DFT results

LDA run on BiSb3Te6, neutral tellurium vacancy (site 5 of 6) in a sheet, 20-atom simulation cell (remark: doubtful) finished: E_vac − E_VBM = 4.98 eV
LDA run on ZrO2 (#137), indium substitutional on zirconium, site fraction 1/8 (remark: doubtful: it includes the strain energy of another functional's geometry) finished: substitution energy E_sub = 8.37 eV
PBE+D3(BJ) run on NbSSe (P-6m2) finished: unit cell dimension a = 3.361 Å, unit cell dimension c = 23.80 Å
PBE run on (001) Co2GeSi surface (#4), slab thickness = 13.5 Å finished: work function Φ = 4.40 eV
LDA run on NbW2MoSi8 (P2/m) finished: average DOS within approximately ±0.4 eV of the Fermi level = 0.213 states/eV per atom
r2SCAN run on TaWC2 (#187) finished: V/N = 11.0 Å³/atom
r2SCAN run on (110) Ru2CoNi surface (#47), slab thickness = 4.2 Å (remark: doubtful) finished: magnetization M = 0.48 μB/atom
PBEsol run on Cd2SSe (R3m), (11-20) surface, 4.2 Å film finished: E_vac − E_VBM = 5.82 eV
PBE+D3(BJ) run on HfZrSe4 (#164), phosphorus substitutional on selenium (site 4 of 4), site fraction 1/24 finished: unit cell dimension a = 3.718 Å, unit cell dimension c = 23.92 Å, avg. dopant–NN distance (3 neighbors) = 2.538 Å, atomic volume change ΔΩ/Ω0 = -1.688 %
WC run on In3GaN3As (#6) finished: average DOS within approximately ±0.4 eV of the Fermi level = 0.115 states/eV per atom
HSEsol run on GeSb2Te4 (#160), 2D sheet, 2 ML (remark: doubtful: the step to a band edge, which was taken from another method's bands, may not hold here) finished: work function Φ = 5.57 eV
r2SCAN run on sinoite (Si2N2O), aluminum substitutional on silicon, site fraction 1/12 finished: unit cell dimension a = 8.963 Å, unit-cell edge length b = 5.523 Å, unit cell dimension c = 4.893 Å, avg. dopant–NN distance (4 neighbors) = 1.812 Å, atomic volume change ΔΩ/Ω0 = 1.992 %
PBEsol run on LiZn (#221) finished: V/N = 14.0 Å³/atom; vs measured: LiZn (Fd-3m): volume 15.14 Å³/atom (diffraction)
r2SCAN run on Cd2HgS3 (#119), neutral sulfur on the mercury site, +1% biaxial (001) strain, 30-atom supercell, elemental reference states (remark: doubtful: it includes the strain energy of another functional's geometry) finished: energy of formation = 2.42 eV
PBE run on (11-20) CdS surface (#194), slab thickness = 7.6 Å finished: average nearest-neighbor distance = 2.642 Å, slab thickness d between the centres of the outermost atoms = 7.037 Å, separation of the closest pair of atoms = 2.640 Å
PBE run on Li2AgP (P63/mmc) finished: formation energy from the elements = -0.51 eV per atom
r2SCAN+rVV10 run on AuHO2 (Pmn21), sheet, 5 layers finished: calculated minimum vertical band gap = 1.546 eV
PET-OMat-S (machine-learned potential) run on HfTiN (#31) finished: V/N = 14.0 Å³/atom
PBEsol run on (010) NiAsP surface (#29), slab thickness = 5.6 Å finished: work function Φ = 4.61 eV
PBE0@PBE run on (11-20) Al2PSb surface (#160), slab thickness = 4.1 Å finished: conduction band minimum below the vacuum level = 3.08 eV
PBE+D3(BJ) run on Nb2S3Se (#156), tantalum substitutional on niobium (site 4 of 4), with 25% tantalum finished: unit cell dimension a = 3.335 Å, unit cell dimension c = 24.28 Å, avg. dopant–NN distance (6 neighbors) = 2.526 Å, atomic volume change ΔΩ/Ω0 = 0.184 %
HSE06 run on C, 2D sheet, biaxial strain ε∥ = +2% finished: calculated HOMO-LUMO energy gap ΔEHL = 0.000 eV
LDA run on (11-20) SnGe surface (#194), slab thickness = 9.7 Å finished: average nearest-neighbor distance = 2.788 Å, slab thickness d between the centres of the outermost atoms = 7.740 Å, separation of the closest pair of atoms = 2.744 Å
PET-OMat-S (machine-learned potential) run on (11-20) In3GaAlSb5 surface (#160), slab thickness = 9.0 Å finished: E_surf = 0.37 J m-2
PBEsol run on (010) WMo4 surface (#69), slab thickness = 8.9 Å finished: average nearest-neighbor distance = 2.645 Å, slab thickness d between the centres of the outermost atoms = 6.528 Å, separation of the closest pair of atoms = 2.636 Å
PBE run on RuNiAl2 (#123) (remark: doubtful: it includes the strain energy of another functional's geometry) finished: formation energy from the elements = -0.67 eV per atom
PBE run on CSi4 (#12) finished: separation of the closest pair of atoms = 1.439 Å
GFN1-xTB (tight binding) run on NbMoS4 (#8) (remark: doubtful: it relaxed to a cell whose proportions differ from the given one's by over 8%) finished: average DOS within approximately ±0.4 eV of the Fermi level = 0.637 states/eV per atom
SevenNet-l3i5 (machine-learned potential) run on MoSeS, 2D sheet finished: formation energy from the elements = -0.78 eV per atom
PBE run on Li4B2O5 (#15) finished: formation energy from the elements = -2.29 eV per atom
HSE06@PBE run on (10-10) wurtzite CdTe surface (#186), slab thickness = 16.2 Å finished: conduction band minimum below the vacuum level = 4.02 eV; vs measured: CdTe (F-43m): electron affinity 4.28 eV (p-type)
r2SCAN+rVV10 run on rhombohedral CrCl3, 2D sheet, 1 ML finished: conduction band minimum below the vacuum level = 4.89 eV